Crystal, Symmetry, Case, Theory, Remark, Result, measured
Ag4Al7, C2/m, "(100) surface, 9.1 Å film", hybrid DFT (HSE06), doubtful: it includes the strain energy of another functional's geometry, surface energy 0.87 J/m2, -
hafnon (HfSiO₄), -, "point defect Ru_Si, substituted fraction x = 1/8", DFT (PBEsol), doubtful: two programs disagree under PBEsol, calculated maximum bandgap in the neighbourhood of the Fermi energy 1.287 eV; calculated occupied-unoccupied gap 0.123 eV, undoped HfSiO4 (amorphous): band gap 6.0 eV
AgMgCl₃, P2₁/m, "point defect Vac_Ag×, simulation box of 40 atoms", TASK, doubtful, total spin moment per cell 0.999 Bohr magnetons, -
PtNiV₃, Cmcm, -, SOGGA, doubtful: the cell and its end members may not have kept one structure, alloy formation enthalpy from the I4/mmm parent compounds V₃Ni₂ and V₃Pt₂ -21.16 meV per atom, -
Zn₄Be₃Te₇, R3m, "point defect Bi_Te (site 5 of 7), 3.57% Bi substitution", DFT (r2SCAN), "doubtful: the moment doesn't fit the electron count, so bands are partly filled on this k-mesh", total spin moment per cell 0.557 Bohr magnetons; highest spin magnetic moment among all atomic sites 0.093 Bohr magnetons, -
V, Im-3m, "(111) surface, 3.4 Å film", r2SCAN-L, doubtful: it includes the strain energy of another functional's geometry, surface energy 2.64 J/m2, "V (bcc, Im-3m): mean surface energy 2.5 J/m²"
Ni₂ScAsO₆, R3, -, DFT-LDA, -, calculated maximum bandgap in the neighbourhood of the Fermi energy 0.860 eV; calculated occupied-unoccupied gap 0.860 eV, -
chalcopyrite CdSiAs₂, -, "point defect Mo_Cd, substituted fraction x = 1/8", PBE0, doubtful, calculated maximum bandgap in the neighbourhood of the Fermi energy 1.689 eV, "undoped CdSiAs2 (chalcopyrite, I-42d): band gap 1.55 eV"
ordered Ba₁.₅Sr₀.₅SH₂, Cm, -, DFT (r2SCAN), -, K_0 37 GPa, -
Ni₂MgAsO₆, R3, "point defect Vac_Ni× (site 2 of 2), 40-atom supercell, referenced to the pure elements", hybrid DFT (HSE06), doubtful: it includes the strain energy of another functional's geometry, ΔE_f 4.32 eV, -
AgNiCo₂, P4mm, "(110) face, slab thickness = 7.3 Å", DFT (r2SCAN), -, calculated energy gap 0.00 eV, -
Bi₂CaO₄, C2/m, -, MACE-MPA-0+D3(BJ) (machine-learned potential), -, formation energy from the elements -1.97 eV atom⁻¹, -
chalcopyrite AgAlSe2, I-42d, "In substituting for Al, 1 in 10", DD-r2SCANH, -, calculated maximum bandgap in the neighbourhood of the Fermi energy 2.627 eV; calculated occupied-unoccupied gap 2.627 eV, "undoped AgAlSe2 (I-42d): band gap 2.7 eV (powder, diffuse reflectance)"
C40 CrSi₂, P6₂22, "point defect Cu_Si, substituted fraction x = 1/18", DFT-LDA, "doubtful: the moment doesn't fit the electron count, so bands are partly filled on this k-mesh", total spin moment per cell 1.79 Bohr magnetons; highest spin magnetic moment among all atomic sites 0.295 Bohr magnetons, -
Bi₂Sc₂Rb₂Se, I4/mmm, "point defect Sc_Bi×, simulation box of 35 atoms", DFT (PBEsol), "doubtful: the average over energy may be far from the value at the Fermi level itself, and can even change the other way", N(E) within ~0.4 eV of E_F 0.413 states/eV per atom, -
Co₃Mn, P6̄m2, "(112̄0) face, slab thickness = 6.1 Å", DFT (PBEsol), "doubtful: the cells may differ in a second way, such as a distortion that only some of them made, so their differences needn't come from the stated change", E_vac − E_F 4.26 eV, -
alpha-W₂LuKO₈, -, "point defect Vac_O× (site 4 of 4), simulation box of 24 atoms", DFT (r2SCAN), -, maximum atomic displacement in the host lattice 0.164 angstrom, -
CdCN₂, R3̄m, "point defect Pt_Cd, substituted fraction x = 1/16", AM05, -, total spin moment per cell 1.998 Bohr magnetons; highest spin magnetic moment among all atomic sites 1.088 Bohr magnetons, -
Na2Tl3Br5, C2/m, -, hybrid DFT (HSE06), -, lattice parameter along the a axis 15.03 angstrom; unit cell dimension b 4.564 angstrom; c-axis length 11.43 angstrom; density 5.195 g/cc; average distance from each atom to its closest neighbor 3.091 angstrom; angle β between the conventional lattice vectors a and c 120.3 degrees, -
ordered In₀.₃₇₅Ga₀.₆₂₅P, Amm2, "point defect Sn_P (site 1 of 5), substituted fraction x = 1/16", DFT (r2SCAN), -, lattice parameter along the a axis 3.950 angstrom; unit cell dimension b 16.03 angstrom; c-axis length 11.46 angstrom; mean dopant-site bond length (CN = 4) 2.650 angstrom; ΔV/V (per-atom volumes) 2.071 %, -
ordered In₀.₈Al₀.₂As₀.₆Sb₀.₄, P1, "point defect Pb_In (site 2 of 4), substituted fraction x = 1/12", SCAN+rVV10, -, calculated occupied-unoccupied gap 0.000 eV, -
Ga₂S₂Te, I4₁md, -, DFT (r2SCAN), -, density 4.235 g/cc; average distance from each atom to its closest neighbor 2.349 angstrom; lattice parameter along the a axis 7.130 angstrom; c-axis length 10.22 angstrom; mean interatomic distance between sulfur and its 3 nearest neighbouring atoms 2.330 angstrom, -
Sn₂Pb₃S₂Se₃, R3m, -, hybrid DFT (HSE06), -, calculated energy gap 0.34 eV, -
tetragonal LaVO4, I41/amd, "Ti substituting for V, 1 in 6", vdW-DF-cx, -, total spin moment per cell 0.998 Bohr magnetons; highest spin magnetic moment among all atomic sites 0.160 Bohr magnetons, -